Calculated properties

formula; symmetry; system; expt.; theory; remark; result
GeSiO4; I4_1md, tetragonal; +1.5% isotropic strain within the (001) plane; -; r2SCAN meta-GGA; -; "energy relative to the unstrained cell 5.247 meV/atom; mean in-plane stress, positive in tension 6.298 GPa"
As4SeO7; P-1, triclinic; -; -; rev-vdW-DF2; -; hole mass (harmonic mean over directions) 1.743 m_e
TiWAl10; P312; -; -; PET-OMat-S (machine-learned potential); -; lowest optical phonon at the zone centre (negative if imaginary) 135.3 cm⁻¹
CrCoPt6 intermetallic; P4mm, tetragonal; (001) in-plane biaxial strain of +2%, no out-of-plane cell relaxation; -; HSEsol; -; "density of states within about 0.4 eV of the Fermi level 0.620 states/eV per atom; largest spin moment on one atom 3.495 μB"
barium platinum boride (BaPt3B); P4mm, tetragonal; -; -; r2SCAN meta-GGA; -; "density 13.88 g/cm³; mean distance to the nearest neighbour 2.360 Å; lattice constant a 4.119 Å; lattice constant c 5.172 Å; mean distance from the Ba site to its 16 nearest neighbours 3.225 Å"
CoPt3Al12; P4/mmm; -0.75% biaxial strain in the (001) plane; -; PET-MAD-S 1.6 (machine-learned potential); -; "energy relative to the unstrained cell 1.225 meV/atom; mean in-plane stress, positive in tension -1.865 GPa"
titanium niobium sulfide (TiNbS4); C2/m, monoclinic; -; -; r2SCAN meta-GGA; -; density of states within about 0.4 eV of the Fermi level 0.408 states/eV per atom
scandium gold silicide (Sc3Au2Si4); C2/m, monoclinic; -; -; r2SCAN meta-GGA; -; energy of formation -0.69 eV per atom
magnesium silver aluminum telluride (Mg2AgAlTe4); I-42m, tetragonal; -0.5% isotropic strain within the (100) plane; -; HSE06 hybrid DFT; -; volume 32.1 Å³ per atom
SrCoMgGa2 intermetallic; P4/mmm, tetragonal; -; -; TM; -; volume 20.2 Å³ per atom
NaHgPS4; I-4; -; -; r2SCAN+rVV10; -; volume 26.2 Å³ per atom
TmMn2Sn2; I4/mmm; -; -; PBEsol+DMFT; -; "largest lasting moment of a d shell in the paramagnet 3.053 μB; largest instantaneous moment of a d shell 3.318 μB"
Yb4Sb2O; I4/mmm, tetragonal; -; -; HSE06 hybrid DFT; 4f levels left out; calculated band gap 1.19 eV
CuNbO3; P21/c; +2% biaxial strain in the (001) plane, other dimensions held; -; DFT (PBEsol); -; "onset of strong absorption (10 per μm) 1.465 eV; reflectance at 589 nm 36.46 %; refractive index at 589 nm 3.220; extinction coefficient at 589 nm 1.569; refractive index at 193 nm 1.782; extinction coefficient at 193 nm 1.386"
ZrNiAl-type GdPdAl; -; -; -; DFT (PBEsol); -; bulk modulus 99 GPa
boron monophosphide; P6_3/mmc, hexagonal; -1.5% isotropic strain within the (0001) plane; BP (F-43m): smallest direct gap 4.25 eV (film, photo- and electroreflectance); HSE06 hybrid DFT; -; "calculated smallest direct gap 1.252 eV; hole mass (harmonic mean over directions) 0.335 m_e"